When LiFeS2O8 [C2/m] (6 GPa) is calculated with DFT (PBEsol), the volume is 10.0 Å³ per atom.

When In4SbAs3 [P-43m] is calculated with PET-MAD-S 1.6 (machine-learned potential), the volume is 30.0 Å³ per atom.

Experiment gives unstrained PbTe (Fm-3m) a volume of 33.73 Å³/atom (diffraction). When rock-salt PbTe [Fm-3m] (+0.5% biaxial strain in the (001) plane) is calculated with PET-OMat-S (machine-learned potential), the volume is 35.8 Å³ per atom.

Experiment gives unstrained Mo2B (I4/mcm) a volume of 12.15 Å³/atom (diffraction). We ran DFT (PBEsol) on tetragonal Mo2B (biaxial ε_∥ = +2%, (001) plane) and found that its volume is 12.2 Å³ per atom.